Q: What does HSE06 give for Hg2Cd4Se2TeS3 in #5?
A: The smallest first-neighbour distance of cadmium is 2.561 angstrom and the maximum first-shell Cd–neighbour separation r_max is 2.795 angstrom.

Task: estimate the HSE06 result for D019 Fe3Sn in P63/mmc (+2.4% biaxial strain in the (0001) plane).
Answer: calculated electronic band gap 0.00 eV

Task: estimate the PET-OMat-S (machine-learned potential) result for ScY2N3 in Immm.
Answer: cell volume per atom 13.7 A^3/atom

Task: estimate the HSE06 result for AgAuCu2Cs4 in #25 (remark: doubtful: it relaxed to a cell whose proportions differ from the given one's by over 8%).
Answer: Cs4Au3Ag–Cs4Cu3Ag mixing energy (Pmm2 endmembers as reference) -9.386 meV/atom

Q: What does PBEsol give for AlInPSb in #25 (at a pressure of 2 GPa)?
A: The wavenumber of the lowest-lying optical phonon at the Brillouin zone centre (negative if imaginary) is 59.01 cm⁻¹, the average lattice thermal conductivity at 300 K is 16.52 W m-1 K-1 and the average κ_L at 300 K (isotopically pure) is 16.64 W m-1 K-1.

Q: What does PBEsol give for NiCoO3 in #148?
A: The wavenumber of the lowest-lying optical phonon at the Brillouin zone centre (negative if imaginary) is 226.1 cm⁻¹.

Task: estimate the PET-OMat-S (machine-learned potential) result for RhCuGa2 in I-4m2.
Answer: C44 47.59 GPa and Poisson's ratio (Voigt–Reuss–Hill average) 0.376

Task: estimate the PET-MAD-S 1.6 (machine-learned potential) result for AgBa2P in #166.
Answer: Hill-averaged shear modulus G_H 13.14 GPa, aggregate Young's modulus Y (VRH) 33.17 GPa, C11 46.16 GPa, C12 14.73 GPa, C13 16.09 GPa and C33 28.13 GPa

Task: estimate the PBEsol result for Ag2POF5 in #44 (remark: doubtful).
Answer: lattice parameter along the a axis 6.015 angstrom and lattice constant c 6.245 angstrom

Task: estimate the mBEEF result for CuTiB in #164 (keeping the TiAuB lattice).
Answer: D(E) averaged from about 0.2 eV below to about 0.2 eV above E_F 0.568 states/eV per atom

Q: What does B1WC give for AlGa2N3 in #156 (at a pressure of 20 GPa)?
A: The calculated direct gap E_g,dir is 4.157 eV.
In the lab, AlGa2N3 (alloy, P63mc) shows a band gap of 4.09 eV (film, photoluminescence peak).

Q: What does PET-OMat-S (machine-learned potential) give for Eu4PtPd in C2/m?
A: The cell volume per atom is 35.1 A^3/atom.

Task: estimate the PBEsol result for Ru2MoNb3 in #65 (+1.5% (001) biaxial strain).
Answer: D(E) averaged from about 0.2 eV below to about 0.2 eV above E_F 0.761 states/eV per atom, E(ε) − E(0) 8.139 meV/atom and mean in-plane normal stress in the tension-positive convention 5.590 GPa

Task: estimate the HSE06 result for CrRh in Pmma (at 6 GPa).
Answer: calculated electronic band gap 0.00 eV

Task: estimate the r2SCAN result for kotulskite (PdTe) in #194 (-1.2% (10-10) biaxial strain).
Answer: wavenumber of the lowest-lying optical phonon at the Brillouin zone centre (negative if imaginary) 65.00 cm⁻¹, λ_e-ph 0.745 and electron MFP at 300 K 4.725 nm
Experiment gives unstrained PdTe (P63/mmc) an electron–phonon coupling constant of 0.7 (polycrystal, by McMillan's formula, McMillan formula from Tc and a Debye temperature of 200 K).

Q: What does HSE06 give for ScLi2O6I in #148 (at a pressure of 8 GPa)?
A: The calculated direct gap E_g,dir is 5.154 eV.